First-principles data

* Zr₂CdN in P6₃/mmc: DFT (PBEsol) average volume per atom 17.1 Å³ per atom
* NaY₁₁Zr₃TcO₂₄ in P1: r2SCAN meta-GGA average volume per atom 14.2 Å³ per atom
* Cu₈P₂S₅ in Pmn2₁: r2SCAN meta-GGA average volume per atom 15.3 Å³ per atom
* NaAlSe₂ in I4/mcm: r2SCAN meta-GGA average volume per atom 23.1 Å³ per atom; vs experiment: NaAlSe2 (C2/c): volume 24.88 Å³/atom (diffraction)
* TaTe₂ in C2/m: r2SCAN+D4 average volume per atom 27.1 Å³ per atom
* Ba2Cu2(SO4)Se2 in C2: r2SCAN meta-GGA average volume per atom 18.2 Å³ per atom
* Li₃Sb₂(PO₄)₃ in P2₁/c: r2SCAN meta-GGA average volume per atom 13.1 Å³ per atom
* BaIr₄Sb₁₂ in Im-3: r2SCAN meta-GGA average volume per atom 24.8 Å³ per atom
* BaYAgTe₃ in Cmcm: r2SCAN meta-GGA average volume per atom 32.9 Å³ per atom; vs experiment: volume 31.42 Å³/atom (diffraction)
* CaCdSe₂ in I4₁/amd: r2SCAN+rVV10 average volume per atom 24.3 Å³ per atom
* Sn₄TeSe₇ in R3m: r2SCAN+rVV10 average volume per atom 27.6 Å³ per atom
* LiCu₃ in I4/mmm: r2SCAN meta-GGA average volume per atom 11.6 Å³ per atom
* Mg₅Pt₆In in P4/mmm: DFT (PBEsol) average volume per atom 15.7 Å³ per atom
* NaCaMnV₂(PO₄)₃ in C2/c: r2SCANh average volume per atom 11.3 Å³ per atom
* Ag₂Te in I4₁32: r2SCAN+rVV10 average volume per atom 23.3 Å³ per atom; vs experiment: Ag2Te (P21/c): volume 22.56 Å³/atom (297 K, diffraction)
* Zn₂₃GaCr₇TaN₃₂ in Cm: r2SCAN meta-GGA average volume per atom 11.4 Å³ per atom
* ordered inverse spinel Mg₂SnO₄ in P4₁22: HSE06 hybrid DFT average volume per atom 11.5 Å³ per atom
* RhSi in Pnma: r2SCAN meta-GGA average volume per atom 13.7 Å³ per atom; vs experiment: RhSi (P21/c): volume 13.04 Å³/atom (diffraction)
* Ba₂LuBO₂N₂ in C2/m: HSEsol average volume per atom 16.1 Å³ per atom
* FeZrN2 in R-3m: r2SCAN meta-GGA average volume per atom 11.0 Å³ per atom
* LaTa₂Ru₃ in P4/mmm: r2SCAN meta-GGA average volume per atom 17.9 Å³ per atom
* Sr₄Ta₆O₁₉ in I23: r2SCAN meta-GGA average volume per atom 14.6 Å³ per atom
* NaScSnO₄ in Pmc2₁: DFT-LDA average volume per atom 11.5 Å³ per atom
* Li₂Ag₈Pb₅Mg₅S₂₀ in I-4: r2SCAN meta-GGA average volume per atom 19.9 Å³ per atom